Calculated properties

rhombohedral ordered Cd0.4Mg0.6S0.6Se0.4 (No. 160)
functional: HSEsol
calculated direct band gap: 2.768 eV

trigonal LaSc2N3 (No. 164)
functional: HSEsol
remark: doubtful: the step to a band edge, which was taken from another method's bands, may not hold here
calculated direct band gap: 0.952 eV

BN (P-6m2), -1% biaxial strain in the (0001) plane
functional: GW (G₀W₀@PBEsol)
calculated direct band gap: 6.237 eV
experiment: BN (hexagonal (h-BN), P63/mmc): smallest direct gap = 6.45 eV (film, doped, 300 K, photocurrent excitation spectroscopy)

orthorhombic ordered AlP0.75Sb0.25 (No. 38)
functional: B3LYP
calculated direct band gap: 1.858 eV

orthorhombic SrCaAsI (No. 25), biaxial ε∥ = +1%, (001) plane
functional: HSE03
calculated direct band gap: 1.543 eV

trigonal ordered Mg0.25Zn0.75O (No. 156), -3.6% biaxial strain in (11-20), no Poisson relaxation
functional: DFT-PBEsol
calculated direct band gap: 1.086 eV
experiment: Mg0.25Zn0.75O (alloy, P63mc): band gap = 3.83 eV (film, optical absorption)

cubic ordered AlSb0.25As0.75 (No. 215), biaxial ε∥ = -0.75%, (001) plane
functional: HSE06@PBE
calculated direct band gap: 1.313 eV

tetragonal TiWO5 (No. 107), at 9 gigapascals
functional: DFT-HSE06
calculated direct band gap: 2.185 eV

trigonal MoSeTe (No. 164)
functional: TPSS
calculated direct band gap: 1.235 eV

orthorhombic ordered W0.25Mo0.75Se2 (No. 25), ε_[100] = +2.25%, uniaxial
functional: DFT (LDA)
calculated direct band gap: 1.116 eV

trigonal MgHgZnS3 (No. 156), in the CdHgZnS3 lattice
functional: PBE0@PBE
calculated direct band gap: 2.534 eV

ScSbSeSTe, 2D sheet, +2% in-plane biaxial strain
functional: DFT (LDA)
calculated direct band gap: 1.372 eV